compound & symmetry & case & measured & theory & work function [eV] \\
\hline
Ru & - & film, in (0001) orientation,, thickness ≈ 9 Å, Mo substituted for the outermost Ru & - & DFT-r2SCAN & 5.04 \\
Cu$_3$Si & I4/mmm, #139 & (100)-oriented surface, 5.4 Å slab & - & DFT-PBEsol & 4.77 \\
NiAl & - & film, in (110) orientation,, ca. 8 Å thick & - & DFT-PBE & 4.84 \\
Si$_3$H & - & neutral silicon vacancy (site 3 of 3) in a sheet, simulation box of 32 atoms & - & DFT-r2SCAN & 4.74 \\
TaS$_2$ & R$\bar{3}$m, #166 & 2D sheet, 5 layers thick & TaS2 (P63/mmc): work function = 5.6 eV & WC & 5.14 \\
TiVO$_4$ & Cmmm, #65 & (010)-oriented surface, 6.4 Å slab & - & DFT (LDA) & 5.31 \\
TiSe$_2$ & - & 2D sheet & - & DFT-PBEsol & 5.34 \\
Ga$_3$Te$_2$Se & - & antimony-on-tellurium substitution (site 4 of 4) in a sheet, 1 out of 12 & - & DFT (LDA) & 5.17 \\